- Ge2N2O(010) (Cmc2_1, #36), film 8.7 angstroms in thickness: DFT-PBEsol electron affinity 4.83 eV
- 3R-GaSe, 2D slab, 3 monolayers: PBE+D3(BJ) average nearest-neighbor distance ⟨dNN⟩ 2.461 Å, vertical distance between the top and bottom atoms 20.69 Å, mean layer spacing 7.938 Å
- PdNiSi2 (P2_1/m, #11), In(Pd) defect, 1 out of 8: r2SCAN+rVV10+SOC (remark: doubtful: it includes the strain energy of another functional's geometry) substitution energy 2.93 eV
- WMoO6 (Pmn21), sheet, 1 layer: rVV10 (remark: doubtful) electron affinity 7.01 eV
- NaLi2TlTe3 (P4/mmm, #123): DFT (r2SCAN) bulk modulus 27 GPa
- InGa2Al3N6 (Pm, #6), neutral V(Al) defect (site 2 of 3), 24-atom supercell, referenced to the pure elements: DFT (LDA) (remark: doubtful: it includes the strain energy of another functional's geometry) defect formation enthalpy ΔHf 9.62 eV
- orthorhombic InS(010) (Pnnm, #58), film 10.7 angstroms in thickness: hybrid DFT (HSE06) calculated energy band gap 0.00 eV [measured: bulk InS (orthorhombic, Pnnm): band gap = 2.11 eV (single crystal, 10 K, optical absorption)]
- GaAl2As3(100) (I-4m2, #119), film 8.0 angstroms in thickness: DFT-PBEsol ionization potential 5.26 eV